At the DFT-PBEsol level, GaAl3N3As [Amm2] shows a formation energy of -0.7 eV per atom.
According to DFT-HSE06, ilmenite-type LiTaO3 (remark: doubtful: it includes the strain energy of another functional's geometry) has a formation energy of -2.8 eV per atom. In experiments on LiTaO3 (rhombohedral, R3c), the formation enthalpy is -1416 kJ/mol, or -2.935 eV/atom (powder, 298 K, oxide melt solution calorimetry with thermochemical cycle).
According to rev-vdW-DF2, Ga3AlP2Sb2 [R3m, no. 160] (remark: doubtful: it includes the strain energy of another functional's geometry) has a formation energy of -0.2 eV per atom.
At the DFT-PBEsol level, Ca2MgAl2Se6 [P1, no. 1] shows a formation energy of -1.2 eV per atom.
According to AM05, YVN2 [P6_3/mmc, no. 194] has a formation energy of -1.3 eV per atom.
According to DFT (LDA), La2NiInC [P4/mmm, no. 123] (remark: doubtful: it includes the strain energy of another functional's geometry) has a formation energy of -0.2 eV per atom.
At the OFR2 level, ScCu4Al [F-43m] shows a formation energy of -0.3 eV per atom.
According to DFT-PBEsol, BaZnAsF [P4/nmm, no. 129] has a formation energy of -1.9 eV per atom.
At the DFT-HSE06 level, Ga3AlP3As [Amm2] shows a formation energy of -0.5 eV per atom.
According to DFT-HSE06, PtMnTe4 [P2/m, no. 10] (remark: not the ground state; doubtful: it includes the strain energy of another functional's geometry) has a formation energy of -0.4 eV per atom.
According to DFT-r2SCAN, TaRuRh2 [P4/mmm, no. 123] has a formation energy of -0.5 eV per atom.
At the AM05+SOC level, YRh2B2C [I4/mmm, no. 139] (remark: doubtful: it includes the strain energy of another functional's geometry) shows a formation energy of -0.6 eV per atom.